Simulation summary

PET-MAD-S 1.6 (machine-learned potential) run on BeO (P4₂/mnm, tetragonal), uniaxial [110] strain of -2% finished: cell volume per atom = 7.0 Å3/atom [lab value: unstrained BeO (P42/mnm): volume = 6.97 Å³/atom (diffraction)]
DFT-PBEsol run on RbYS₂ (P6₃/mmc, hexagonal) finished: cell volume per atom = 26.4 Å3/atom [lab value: RbYS2 (R-3m): volume = 26.95 Å³/atom (302 K, diffraction)]
MACE-MPA-0 (machine-learned potential) run on FeS (P63/mmc) finished: cell volume per atom = 12.4 Å3/atom [lab value: FeS (P-62c): volume = 15.08 Å³/atom (294 K, diffraction)]
PET-MAD-S 1.6 (machine-learned potential) run on Au₂AgZn (P4/mmm, tetragonal) finished: cell volume per atom = 16.7 Å3/atom
AM05 run on TiNb₂CN₂ (P3m1, trigonal) finished: cell volume per atom = 10.5 Å3/atom
DFT-PBEsol run on chalcopyrite AgTlSe₂ finished: cell volume per atom = 28.4 Å3/atom [lab value: AgTlSe2 (P-31m): volume = 28.01 Å³/atom (diffraction)]
DFT-PBEsol run on CuAl2-type Ta₂Ni finished: cell volume per atom = 15.2 Å3/atom [lab value: volume = 15.69 Å³/atom (diffraction)]
SevenNet-0 (machine-learned potential) run on Co₂Fe (C2/c, monoclinic), uniaxial [010] strain of -1.2% finished: cell volume per atom = 11.0 Å3/atom
DFT-r2SCAN run on RbCsY₂Se₄ (P6̄m2, hexagonal) finished: cell volume per atom = 31.6 Å3/atom
PET-OMat-S (machine-learned potential) run on SrCaPt₂Zn (Imm2, orthorhombic) finished: cell volume per atom = 22.8 Å3/atom
r2SCAN+rVV10 run on Cr₂Co (Fd3̄m, cubic) finished: cell volume per atom = 11.1 Å3/atom
r2SCAN+D3(BJ)-ATM run on ZnTeO₄ (P2/c, monoclinic), pressure: 8 GPa finished: cell volume per atom = 10.6 Å3/atom
PET-OMat-S (machine-learned potential) run on chalcopyrite-type CuPN₂, uniaxial [110] strain of +0.75% finished: cell volume per atom = 9.8 Å3/atom
DFT-PBEsol run on CaPdAlSi₂ (I4̄m2, tetragonal) finished: cell volume per atom = 17.2 Å3/atom
DFT-r2SCAN run on Al5AsSb4 (Imm2), at 2 GPa finished: cell volume per atom = 27.2 Å3/atom
PET-OMat-S (machine-learned potential) run on TiCoSi (P6̄2m, hexagonal) finished: cell volume per atom = 13.0 Å3/atom
DFT-HSE06 run on LuTi₂Ga₄ (I4/mmm, tetragonal) finished: cell volume per atom = 17.3 Å3/atom
MACE-MPA-0 (machine-learned potential) run on Ti₄GaSi (I422, tetragonal) finished: cell volume per atom = 15.9 Å3/atom
EAM (force field) run on Ni2Co3Pd (P-6m2) finished: cell volume per atom = 11.8 Å3/atom
DFT (LDA) run on In₂Ga₂N₃Sb (R3m, rhombohedral), pressure: 16 GPa finished: cell volume per atom = 14.8 Å3/atom
DFT-HSE06 run on Cs₂CaGeCl₆ (Fm3̄m, cubic) finished: cell volume per atom = 31.3 Å3/atom
DFT-r2SCAN run on Na₄H₄TeSSe₂ (Cm, monoclinic) finished: cell volume per atom = 20.2 Å3/atom
vdW-DF2 run on CdGeSe₂ (P4/mmm, tetragonal) finished: cell volume per atom = 26.1 Å3/atom
LAK run on Zr₅TiSn₂ (I4/mmm, tetragonal) finished: cell volume per atom = 22.7 Å3/atom
optB88-vdW run on Lu₃SeS₂ (P3̄m1, trigonal) finished: cell volume per atom = 20.4 Å3/atom
DFT-r2SCAN run on Ta₃Ir (Pm3̄n, cubic) finished: cell volume per atom = 17.0 Å3/atom
DFT-HSE06 run on NbMoPt₄ (Pmmm, orthorhombic) finished: cell volume per atom = 15.3 Å3/atom
SCAN run on TiGaAl₂ (I4/mmm, tetragonal) finished: cell volume per atom = 15.6 Å3/atom
DFT-r2SCAN run on Na₂CdGeSe₄ (I4̄, tetragonal) finished: cell volume per atom = 28.6 Å3/atom
DFT-HSE06 run on FeAl (Imma, orthorhombic), pressure: 6 GPa (remark: doubtful: the cells may differ in a second way, such as a distortion that only some of them made, so their differences needn't come from the stated change) finished: cell volume per atom = 12.7 Å3/atom [lab value: FeAl (Pm-3m) at ambient pressure: volume = 12.32 Å³/atom (diffraction)]
DFT-r2SCAN run on SrSiP (P4/nmm) finished: cell volume per atom = 25.6 Å3/atom
DFT-HSE06 run on Cd₃SSe₂ (P31m, trigonal) finished: cell volume per atom = 27.8 Å3/atom